DFT results

Task: estimate the DFT-PBEsol result for Ba2MnO3 (P-3m1).
Answer: largest spin moment on one atom 4.243 μB

Q: What does DFT-PBEsol give for TiWAl10 (P312, trigonal) (+1% biaxial strain in the (0001) plane) (remark: doubtful)?
A: The largest spin moment on one atom is 0.278 μB.

Q: What does DFT-PBEsol give for BaTaCoO6 (P312) (spins up-up-down)?
A: The largest spin moment on one atom is 1.226 μB, the energy relative to the parallel start is 64.34 meV per Co atom, the density of states within about 0.4 eV of the Fermi level is 0.472 states/eV per atom and the spin polarisation near the Fermi level is -25.12 %.

Task: estimate the HISS result for KErS2 (P6_3/mmc, hexagonal).
Answer: largest spin moment on one atom 2.996 μB

Q: What does HSEsol give for Ba2CoZnO2S2 (P3m1, trigonal) (+3.6% biaxial strain in the (0001) plane)?
A: The largest spin moment on one atom is 2.596 μB.

Q: What does PBEsol+SOC give for SrBiFeNbO6 (R3, rhombohedral) (-1.5% biaxial strain in the (0001) plane)?
A: The largest spin moment on one atom is 3.560 μB and the largest orbital moment on one atom, in size is 0.085 μB.

Q: What does HSE06+D3(BJ) give for HfZrVTe6 (Cm) (spins alternating (110) planes)?
A: The largest spin moment on one atom is 2.026 μB.

Task: estimate the optB86b-vdW+U+SOC result for hexagonal gadolinium oxide.
Answer: largest spin moment on one atom 6.801 μB and largest orbital moment on one atom, in size 0.008 μB

Q: What does HSE03 give for Co2CrGaO6 (R3, rhombohedral) (+1.6% biaxial strain in the (0001) plane)?
A: The largest spin moment on one atom is 2.828 μB and the median energy of the optical transitions is 4.343 eV.

Task: estimate the HSE12s result for RaMnSO6 (P312, trigonal) (at 6 GPa).
Answer: largest spin moment on one atom 3.029 μB

Q: What does DFT-PBEsol give for zircon gadolinium vanadate (+1.5% uniaxial strain along [110])?
A: The largest spin moment on one atom is 6.784 μB, the energy relative to the unstrained cell is 0.452 meV/atom and the uniaxial stress, positive in tension is 0.763 GPa.

Measurements on unstrained MnGeO3 (R-3) find an ordered moment of 4.6 μB (for Mn, 4.2 K, time-of-flight neutron powder diffraction).
Task: estimate the DFT-r2SCAN result for ilmenite-type MnGeO3 (R-3) (-0.5% biaxial strain in the (0001) plane).
Answer: largest spin moment on one atom 4.503 μB, energy relative to the unstrained cell 0.757 meV/atom and mean in-plane stress, positive in tension -2.038 GPa

Q: What does MS0 give for Cr2Te2BrI (Pmm2) (spins alternating (110) planes)?
A: The largest spin moment on one atom is 3.034 μB.

Q: What does DFT-HSE06 give for RbCrF3 (C2/m, monoclinic)?
A: The largest spin moment on one atom is 3.721 μB.

Experimentally, CoGeO3 (C2/c) has an ordered moment of 2.86 μB (single crystal, for Co, 3 K, single-crystal neutron diffraction).
Q: What does rSCAN give for CoGeO3 (R32) (spins ferromagnetic)?
A: The largest spin moment on one atom is 2.599 μB.

Task: estimate the DFT-HSE06 result for Cs2LiCrBr6 (P-3m1, trigonal) (spins 120° spiral).
Answer: largest spin moment on one atom 3.029 μB and energy relative to the parallel start -0.605 meV per Cr atom